Calculated properties

Q: What does r2SCAN+U, at 300 K with vibrations give for delafossite CuFeO<sub>2</sub>?
A: The volume at 300 K with vibrations by r2SCAN+U is 11.57 Å³ per atom.
As measured, it has a volume of 11.41 Å³/atom (diffraction).

Q: What does r2SCAN+rVV10 give for Mo<sub>9</sub>NiSi<sub>6</sub> [Cm]?
A: The width of the hyperbolic range of photon energy is 0.00 eV, the chroma C* is 3, the lightness L* is 79, the redness a* is 2, the yellowness b* is 2 and the least plasma energy over polarisations is 1.88 eV.

Task: estimate the r2SCAN+rVV10 result for Y<sub>2</sub>Ga [Pnma].
Answer: volume 25.8 Å³/atom

Task: estimate the Boltzmann equation in r2SCAN result for K<sub>2</sub>Ti<sub>4</sub>O<sub>9</sub> [C2/m].
Answer: share of the lattice thermal conductivity that is tunnelling between modes at 300 K by the Boltzmann equation in r2SCAN 24.67 %, ratio of the best direction's lattice thermal conductivity to the worst's at 300 K by the Boltzmann equation in r2SCAN 3.69, lattice thermal conductivity in r2SCAN at 300 K in the worst direction 1.13 W/(m K), mean width of the phonons, as a share of their frequency, at 300 K by the Boltzmann equation in r2SCAN 2.90 % and mean lattice thermal conductivity at 300 K by the Boltzmann equation in r2SCAN 2.50 W/(m K)